DFT results

With MACE-MPA-0 (machine-learned potential), we obtain for akimotoite (MgSiO3) (space group R-3) (+3% biaxial strain in the (0001) plane) a lowest optical-branch frequency at the BZ center (negative for an imaginary mode) of 253.6 1/cm.

Calculations on ordered Cd0.5Hg0.5S0.5Se0.5 (space group R3m, rhombohedral) with Stillinger-Weber (force field) yield a lowest optical-branch frequency at the BZ center (negative for an imaginary mode) of 67.85 1/cm.

In the lab, Fe3Si (Fm-3m) shows a volume of 11.34 Å³/atom (diffraction). With DFT (PBE), we obtain for Fe3Si (space group Pm-3m, cubic) a mean atomic volume of 11.4 Å³ per atom.

Calculations on MgLa2Ge2 (space group P4/mbm) (-3% uniaxial strain along [110], other dimensions held) with DFT-LDA yield a density of states within about 0.2 eV of the Fermi energy of 0.403 states/eV per atom.

Calculations on ordered Na0.5Li0.5AlO2 (space group C2/m, monoclinic) (shear strain of +3.6% between the [001] and [010] directions) with DFT (r2SCAN) yield a calculated Eg^dir of 6.474 eV.

Calculations on a nanosheet of ordered GaTe0.5Se0.5 with DFT (r2SCAN) yield a calculated band-gap energy of 1.77 eV.

With WC, we obtain for RuNbN (space group P3m1, trigonal) a density of states within about 0.2 eV of the Fermi energy of 0.681 states/eV per atom and a Fermi velocity averaged over the Fermi surface of 4.260 10⁵ m/s.

With PBE+D3(BJ), we obtain for ordered TiSnS3.5Se0.5 (space group P3m1, trigonal) (+2.4% [1-100] uniaxial strain, lateral dimensions fixed) an E_strain of 4.058 meV atom⁻¹ and an axial stress under uniaxial loading (tensile positive) of 2.759 GPa.